Simulation summary

We ran rev-vdW-DF2 on Sn₂MoS₆ (R3̄) and found that its atomic volume is 21.6 A^3/atom. We ran MACE-MPA-0 (machine-learned potential) on AlHfC₂ (R3̄m) (+2% (0001) biaxial strain) and found that its atomic volume is 11.8 A^3/atom. When TlGaSe2 (I4/mcm) is measured, the volume is 26.01 Å³/atom (diffraction). We ran PET-OMat-S (machine-learned potential) on TlGaSe2 (I222) and found that its atomic volume is 27.6 A^3/atom. When Tl₃AuCo (P3m1) is calculated with MACE-MPA-0 (machine-learned potential), the atomic volume is 23.2 A^3/atom. We ran DFT (PBEsol) on VCu₃SeS₃ (R3m) (+0.75% (0001) biaxial strain) and found that its atomic volume is 19.5 A^3/atom. We ran PET-MAD-S 1.6 (machine-learned potential) on WHfN₂ (P6̄m2) (P6̄m2 configuration, 25% heteroatomic pairs) and found that its atomic volume is 10.9 A^3/atom. When ordered InP₀.₄As₀.₄Sb₀.₂ (R3m) is calculated with GFN1-xTB (tight binding), the atomic volume is 28.5 A^3/atom. We ran DFT (PBEsol) on TiSiC₂ (R3m) (uniaxial strain ε = +0.8% along [0001]) and found that its atomic volume is 11.6 A^3/atom. We ran r²SCAN+rVV10 on Sb₂STe₂ (R3m) (P = 6 GPa) and found that its atomic volume is 26.4 A^3/atom. We ran MACE-MPA-0 (machine-learned potential) on L12 Ni3Pt (Pm-3m) and found that its atomic volume is 12.2 A^3/atom. Measurements on HfO2 (P21/c) find a volume of 11.53 Å³/atom (diffraction). We ran DFT (PBE) on anatase HfO2 (I41/amd) and found that its atomic volume is 13.9 A^3/atom. When KNa2AgO2 (I4mm) is calculated with PBE+D3, the atomic volume is 18.4 A^3/atom. We ran MEAM (force field) on Cu₄Ni₃ (C2/m) (uniaxial strain ε = +1.5% along [010]) and found that its atomic volume is 11.5 A^3/atom. We ran DFT (PBE) on InCsCl₂ (Cmcm) and found that its atomic volume is 37.9 A^3/atom. When NbZr₂HfO₈ (Pmm2) (-1% (001) biaxial strain) is calculated with DFT (PBEsol), the atomic volume is 10.7 A^3/atom. When ordered Hg₀.₅Zn₀.₅Te (R3m) (+2.4% (0001) biaxial strain) is calculated with Stillinger-Weber (force field), the atomic volume is 31.6 A^3/atom. We ran GFN1-xTB (tight binding) on ordered Si₀.₅Ge₀.₅ (R3̄m) and found that its atomic volume is 23.0 A^3/atom. We ran DFT (PBEsol) on Pd₃TaTi₂Si₃ (Amm2) and found that its atomic volume is 14.6 A^3/atom. We ran PBE+U on Li14Mn2O9 (P-3) and found that its atomic volume is 9.7 A^3/atom. When GeTiO₃ (R3̄) is calculated with vdW-DF2, the atomic volume is 15.1 A^3/atom. When HfVPtTe6 (P3m1) is calculated with PBE+D3(BJ), the atomic volume is 26.0 A^3/atom. When Co₃Sr₄F₁₄ (P6̄2m) is calculated with PBE+U, the atomic volume is 14.2 A^3/atom. When Fe₈NbHf₃ (P3m1) (uniaxial strain ε = +1.6% along [0001]) is calculated with DFT (PBE), the atomic volume is 14.0 A^3/atom. When LaYAl2O6 (I-42m) (+2% biaxial strain in the (100) plane) is calculated with DFT (PBEsol), the atomic volume is 10.7 A^3/atom. When MoSiC2 (R3m) is calculated with MACE-MPA-0 (machine-learned potential), the atomic volume is 11.7 A^3/atom. We ran PBEsol+U on ordered Ge₀.₅Si₀.₅O₂ (Cmmm) and found that its atomic volume is 8.8 A^3/atom. We ran r2SCAN meta-GGA on Sn₂InAu (P6̄m2) and found that its atomic volume is 26.0 A^3/atom. Experiment gives SiC (R3m) a volume of 10.33 Å³/atom (diffraction). When silicon carbide (Iba2) is calculated with r2SCAN meta-GGA, the atomic volume is 10.1 A^3/atom. When magnesium germanium nitride (P3m1) (-2% (0001) biaxial strain) is calculated with MACE-MPA-0 (machine-learned potential), the atomic volume is 12.1 A^3/atom. We ran CHGNet 0.3.0 (machine-learned potential) on BaSrCrO3 (Imm2) (remark: not the ground state; doubtful: it relaxed to a cell whose proportions differ from the given one's by over 8%) and found that its atomic volume is 16.7 A^3/atom. Experimentally, ZrN (Fm-3m) has a volume of 11.99 Å³/atom (diffraction). When ZrN (P-6m2) is calculated with DFT (PBEsol), the atomic volume is 12.1 A^3/atom. We ran PET-OMat-S (machine-learned potential) on ordered Zr₀.₅Ti₀.₅O₂ (P2₁) (uniaxial strain ε = +3% along [010]) and found that its atomic volume is 11.0 A^3/atom.